Calculated properties

compound & space group & system & theory & remark & result & experimental value \\
\hline
4H-Ag & - & initial structure: P63/mmc & PET-OMAD-S (machine-learned potential) & - & K$_0$ 113 GPa & Ag (fcc, Fm-3m): bulk modulus = 100 GPa (commercial purity) \\
antifluorite Mg$_2$Ge & Fm$\bar{3}$m & - & PBEsol & - & longitudinal sound speed in the polycrystalline material 5.973 km s⁻¹; transverse wave speed c$_T$ in a polycrystalline solid 3.740 km s⁻¹; θ$_D$^el 440.9 K & Debye temperature = 492 K (single crystal, from elastic constants) \\
PbSnZr$_2$O$_6$ & P4/mmm & - & HSE06@PBE & - & calculated band gap 3.11 eV & - \\
CdMn$_2$SiO$_5$ & P4/nmm & - & PBE+U & - & highest spin moment of any atom 4.640 μB & - \\
zincblende GaN & F$\bar{4}$3m & pressurized to 4.5 GPa & PBE & - & a-axis length 4.512 Å; theoretical density 6.056 g cm⁻³; average nearest-neighbor distance ⟨d$_{NN}$⟩ 1.954 Å & GaN (cubic, F-43m) at ambient pressure: a = 4.52 Å (300 K); GaN (zincblende, F-43m) at ambient pressure: density = 6.095 g/cm³ \\
LaAl$_3$C$_3$ & P6$_3$/mmc & under biaxial strain of -2.4% in the (0001) plane & PBEsol & - & atomic volume 12.8 Å^3/atom & - \\
Au$_3$CuIn$_2$ & P$\bar{6}$m2 & pressurized to 12 GPa & PBEsol & - & a-axis length 4.540 Å; unit-cell edge length c 5.484 Å; theoretical density 15.00 g cm⁻³; average nearest-neighbor distance ⟨d$_{NN}$⟩ 2.641 Å; average first-shell bond length around the Au site 2.901 Å & - \\
Cr$_4$CN$_3$ & Pm$\bar{3}$m & - & MACE-MPA-0 (machine-learned potential) & not the ground state & polycrystalline shear modulus in the Voigt-Reuss-Hill approximation 101.4 GPa; Hill-averaged Young's modulus 262.8 GPa; single-crystal elastic constant C11 448.2 GPa; single-crystal elastic constant C12 98.16 GPa; single-crystal elastic constant C44 69.20 GPa; VRH Poisson's ratio 0.296 & - \\
Nb$_3$CN$_2$ & R32 & - & MACE-MPA-0 (machine-learned potential) & - & formation enthalpy -0.73 eV atom⁻¹ & - \\
ordered Mg$_{0.5}$Zn$_{0.5}$O & P$\bar{4}$m2 & under biaxial strain of +2% in the (001) plane & HSE06@PBE & - & calculated min. direct gap 3.562 eV & Mg0.5Zn0.5O (alloy, P63mc): band gap = 4.5 eV (film) \\
SrPd2As2 & I4/mmm & - & r²SCAN & - & calculated band gap 0.00 eV & band gap = 0 eV (ThCr2Si2 type, collapsed tetragonal, a metal, no gap) \\
WNb$_3$S$_7$Se & P3m1 & pressurized to 6 GPa & rev-vdW-DF2 & - & atomic volume 17.7 Å^3/atom & - \\
Fe2PCl & P4mm & +2% uniaxial strain along [110] & LDA & - & density of electronic states g(E) within roughly 0.2 eV on either side of the Fermi level 0.790 states/eV per atom; average band velocity magnitude at E$_F$ 2.247 10⁵ m/s; degree of spin polarisation around E$_F$ -28.94 %; highest spin moment of any atom 2.013 μB & - \\
Pb3PSb & P2 & P2 order & WC & doubtful: it includes the strain energy of another functional's geometry & formation enthalpy 0.21 eV atom⁻¹ & - \\
Ni4GeSi3 & Pm & - & RPBE & - & atomic volume 12.9 Å^3/atom & - \\
Cd$_3$HgS$_3$Se & P3m1 & - & PBE & doubtful: the gap is so narrow that the bands may be inverted & harmonic mean of the directional hole effective masses 0.146 m₀ & - \\